DFT results

At the DFT (r2SCAN) level, GdAuSi (P-6m2) shows a volume of 21.3 Å³ per atom. At the r²SCAN+rVV10 level, KBaBiCl6 (#163) shows a volume of 33.8 Å³ per atom. At the DFT (PBE) level, Cr2RuP (#121) shows a volume of 12.2 Å³ per atom. According to DFT (LDA), KNi3P2 (#164) has a volume of 15.1 Å³ per atom. Experiment gives BiTaO4 (Pnna) a volume of 13.72 Å³/atom (diffraction). According to r²SCANh, bismuth tantalate (#30) has a volume of 13.6 Å³ per atom. According to DFT (r2SCAN), Eu-123 (Ba2EuCu3O6) has a volume of 14.9 Å³ per atom. According to DFT (r2SCAN), PbNb3S6 (#193) has a volume of 22.0 Å³ per atom. Experiment gives HfSiO4 (I41/amd) a volume of 10.73 Å³/atom (diffraction). According to DFT (PBE), hafnium silicate (#63) has a volume of 11.4 Å³ per atom. According to DFT (r2SCAN), Ra2BaWO6 (C2/m) has a volume of 17.5 Å³ per atom. At the DFT (r2SCAN) level, Ni4BeSi (#31) shows a volume of 10.0 Å³ per atom. At the DFT (r2SCAN) level, PbTa3S6 (#193) shows a volume of 21.8 Å³ per atom. At the DFT (PBE) level, ReMn5H3 (P31m) shows a volume of 8.3 Å³ per atom. At the DFT (r2SCAN) level, Re4Os3B3 (#186) shows a volume of 11.8 Å³ per atom. At the DFT (r2SCAN) level, V7O5 (I4/mmm) shows a volume of 10.4 Å³ per atom. At the DFT (PBE) level, Li2SrGe (#59) shows a volume of 23.2 Å³ per atom. At the DFT (r2SCAN) level, Cs2AgHgF6 (I4/mmm) shows a volume of 18.9 Å³ per atom. According to DFT (r2SCAN), NbTeSCl2 (#8) has a volume of 26.1 Å³ per atom. According to DFT (r2SCAN), Tl2MgF4 (#139) has a volume of 16.3 Å³ per atom. According to DFT (r2SCAN), MnIrF6 (R-3) has a volume of 12.5 Å³ per atom. At the DFT (r2SCAN) level, Li3Mn4O8 (C2/m) shows a volume of 9.5 Å³ per atom. As measured, Rb2Hg2PdBr8 (C2/m) has a volume of 31.24 Å³/atom (diffraction). According to DFT (PBE), Rb2Hg2PdBr8 (#12) has a volume of 36.5 Å³ per atom. At the DFT (r2SCAN) level, NpRu3B2 (#191) shows a volume of 13.0 Å³ per atom. According to DFT (r2SCAN), AcIr2 (Fd-3m) has a volume of 20.1 Å³ per atom. At the DFT (r2SCAN) level, U4SeS (P-6m2) shows a volume of 20.3 Å³ per atom. According to DFT (r2SCAN), MnCuZn2 (#225) has a volume of 13.2 Å³ per atom. According to HSEsol, Ba2SiTeS3 (#62) has a volume of 28.5 Å³ per atom. In the lab, PtCOCl2 (P42/m) shows a volume of 22.04 Å³/atom (diffraction). At the r²SCAN+D4 level, PtCOCl2 (#119) shows a volume of 23.6 Å³ per atom. At the DFT (r2SCAN) level, Pt(BF4)F (#85) shows a volume of 12.9 Å³ per atom. According to DFT (r2SCAN), K2PdBr5 (P4/m) has a volume of 33.1 Å³ per atom. According to DFT (r2SCAN), ZrPdAl (#189) has a volume of 17.7 Å³ per atom. At the DFT (r2SCAN) level, NaAlSnO4 (#174) shows a volume of 10.5 Å³ per atom. At the r²SCAN+rVV10 level, CrGeO4 (I41md) shows a volume of 9.3 Å³ per atom.